1. Ga4PAsSb2 (space group R3m), at 6 GPa: r2SCAN+rVV10 volume 23 Å³/atom
2. rock-salt PbTe (space group Fm3̄m, No. 225): PBEsol volume 33 Å³/atom; vs expt.: volume = 33.61 Å³/atom (298 K, diffraction)
3. InY₂ (space group P6₃/mmc, No. 194): r2SCAN+SOC volume 28 Å³/atom; vs expt.: volume = 28.26 Å³/atom (diffraction)
4. Fr2WOCl5 (space group I4mm), +2% biaxial strain in the (001) plane: HSE12 volume 33 Å³/atom
5. Be₃CdTe₄ (space group P4̄3m, No. 215): r2SCAN volume 26 Å³/atom
6. Fe₂NiW (space group P4/mmm, No. 123), 2.5 GPa: MACE-MPA-0 (machine-learned potential) volume 12 Å³/atom
7. La3FeBi (space group R3m), -2% biaxial strain in the (0001) plane: PBEsol volume 27 Å³/atom
8. 2H-Te₂W: rev-vdW-DF2 volume 26 Å³/atom
9. La₂MgZn (space group Fm3̄m, No. 225): MS0 volume 28 Å³/atom
10. PdPtTi₆ (space group Pm3̄, No. 200): PET-OMat-S (machine-learned potential) volume 16 Å³/atom
11. Cu₃Hf₂Sc (space group P4/mmm, No. 123): PET-OMAD-S (machine-learned potential) volume 16 Å³/atom
12. PdInO2 (space group P63/mmc): AM05 volume 14 Å³/atom